1. Fe3Ge (Pm-3m, No. 221), (001)-plane biaxial strain: +0.8%: SevenNet-l3i5 (machine-learned potential) lowest ω_opt(Γ) (< 0 if imaginary) 117.1 cm-1
2. HfO2 (P4_2/nmc, No. 137), (110)-plane biaxial strain: -1.5%: LDA+SOC calculated E_gap 4.38 eV [expt.: HfO2 (phase not stated): band gap 6.0 eV (gate oxide)]
3. Mo4AlSiN2 (P-6m2, No. 187): PET-MAD-S 1.6 (machine-learned potential) (remark: without LO-TO splitting) ω_max(Γ) 574 cm-1
4. SbGaO2S (P4mm, No. 99): LDA enthalpy of formation -1.46 eV/atom
5. CaGa2S4 (Cccm, No. 66): LDA calculated minimum direct band gap 2.582 eV [expt.: CaGa2S4 (orthorhombic, Fddd): band gap 4.2 eV]
6. YZrIr2Al (I-4m2), +2.4% uniaxial strain along [001]: LDA average volume per atom 19.1 Å³/atom
7. rocksalt CaO, (111)-plane biaxial strain: -1%: GGA-PBEsol lowest ω_opt(Γ) (< 0 if imaginary) 285.9 cm-1
8. Ta3W2Mo (Cmm2, No. 35): GGA-PBEsol (remark: without LO-TO splitting) ω_max(Γ) 214 cm-1
9. PdPt5Fe2 (I4/mmm, No. 139): HSE06 (remark: not the ground state) density of states within about 0.2 eV of the Fermi energy 0.392 states/eV per atom, electron spin polarization in an energy window around E_F -25.23 %, maximum site-projected spin moment 3.845 Bohr magnetons
10. Ta3Nb (Fm-3m): rev-vdW-DF2 average volume per atom 18.0 Å³/atom
11. Mo3P (Pm-3n, No. 223): PBEsol+DMFT calculated E_gap 0.00 eV [expt.: Mo3P (I-42m): band gap 0 eV (a metal, no gap)]
12. Sc2HfO (P6_3/mmc, No. 194): LDA density of states within about 0.2 eV of the Fermi energy 0.776 states/eV per atom